DFT results

Compound, Space group, measured, Method, Remark, Result
Ge2Te3, C2/m, -, HSE06 hybrid DFT, -, calculated direct gap E_g^dir 1.76 eV; calculated energy gap including spin-orbit interaction 1.56 eV
spinel cadmium ferrite, -, "density 5.76 g/cm³ (spinel, X-ray density); CdFe2O4 (alloy, Fd-3m): smallest direct gap 2.1 eV (film, 130 nm, optical absorption)", HSE06 hybrid DFT, -, calculated direct gap E_g^dir 3.44 eV; ρ 5.79 g/cm3; formation energy ΔE_cp relative to the most competing phases -3 meV/atom
GdLi3I3Br3, Cm, -, HSE06 hybrid DFT, -, calculated direct gap E_g^dir 4.20 eV
InMg2AgS4, Cm, -, HSE06 hybrid DFT, -, calculated direct gap E_g^dir 1.75 eV
ZnMgSeS, P3m1, -, HSE06 hybrid DFT, -, calculated direct gap E_g^dir 3.05 eV; calculated energy gap including spin-orbit interaction 2.92 eV; ρ 3.62 g/cm3; formation energy ΔE_cp relative to the most competing phases 19 meV/atom
AsSe2, C2, -, HSE06 hybrid DFT, -, calculated direct gap E_g^dir 1.23 eV; calculated energy gap including spin-orbit interaction 1.17 eV
PbTm2Se4, I-42d, -, HSE06 hybrid DFT, 4f levels left out, calculated direct gap E_g^dir 2.60 eV; calculated energy gap including spin-orbit interaction 2.05 eV
Ca(SH)Br, P63mc, -, HSE06 hybrid DFT, -, calculated direct gap E_g^dir 5.34 eV
zinc-blende gallium nitride, -, "band gap 3.28 eV (zincblende, 0 K), band gap 3.3 eV (zincblende, 0 K, direct)", HSE06 hybrid DFT, -, calculated direct gap E_g^dir 3.00 eV; calculated energy gap including spin-orbit interaction 3.00 eV
CsLaZnTe3, Cmcm, "band gap 2.12 eV (orthorhombic, approximate)", HSE06 hybrid DFT, -, calculated direct gap E_g^dir 2.29 eV
Ag5YBa2S6, C2/m, -, r2SCAN meta-GGA, -, calculated direct gap E_g^dir 1.86 eV
Ga6Sr2O11, Pnnm, -, HSE06 hybrid DFT, -, calculated direct gap E_g^dir 4.56 eV; calculated energy gap including spin-orbit interaction 4.51 eV; ρ 5.21 g/cm3; formation energy ΔE_cp relative to the most competing phases 15 meV/atom